Computed values

r2SCAN+rVV10 predicts that NbAcO₄ (space group I4₁/a, tetragonal) has a formation enthalpy of -3.46 eV per atom.
DFT-r2SCAN gives Mo₃Bi₂O₁₂ (space group P2₁/c, monoclinic) a volume per atom of 14.1 A^3/atom. Experiment gives it a volume of 13.99 Å³/atom (diffraction).
DFT-HSE06 gives Li2SrTa2O7 (space group I4/mmm) a calculated smallest direct gap of 4.16 eV. As measured, Li2SrTa2O7 (Cmcm) has an optical gap of 3.9 eV (roughly, at an unstated temperature, by diffuse reflectance, on a powder).
DFT-HSE06 predicts that Rb2HgSnTe4 (space group I-42m) has a calculated band-gap energy of 1.24 eV.
DFT-r2SCAN gives the Cu₇SrP₈N₁₆ (001) surface (space group I4̄, tetragonal) a specific surface energy of 0.17 J/m^2.
DFT-r2SCAN predicts that L12 Pd₃V has a formation enthalpy of -0.28 eV per atom.
r2SCAN+U gives Nb₂Cu₃O₈ (space group P1̄, triclinic) a rigidity modulus of 55 GPa and a tensile modulus of 143 GPa.
the study of doping limits (r2SCAN, against HSE06's band edges) gives MgNaSb (space group P4/nmm, tetragonal) an n-type doping limit below the CBM of -0.11 eV, a p-type pinning energy relative to the VBM of -0.23 eV and a minimum of the electron and hole doping limits of -0.23 eV.
r2SCAN+rVV10 predicts that Ge₄TeSe₃ (space group R3m, rhombohedral) has a rigidity modulus of 24 GPa and a tensile modulus of 58 GPa.
r2SCAN+rVV10 predicts that the SnBa₂Sb₃ (201) surface (space group Pnma, orthorhombic) has a specific surface energy of 0.50 J/m^2.
HSE06+D3 gives HgPbAg₂Te₂Se₂ (space group C2, monoclinic) a magnetic moment per atom of 0.00 μB per atom.
r2SCANh predicts that Ba15SnTe8O40 (space group P1) has a volume per atom of 15.7 A^3/atom.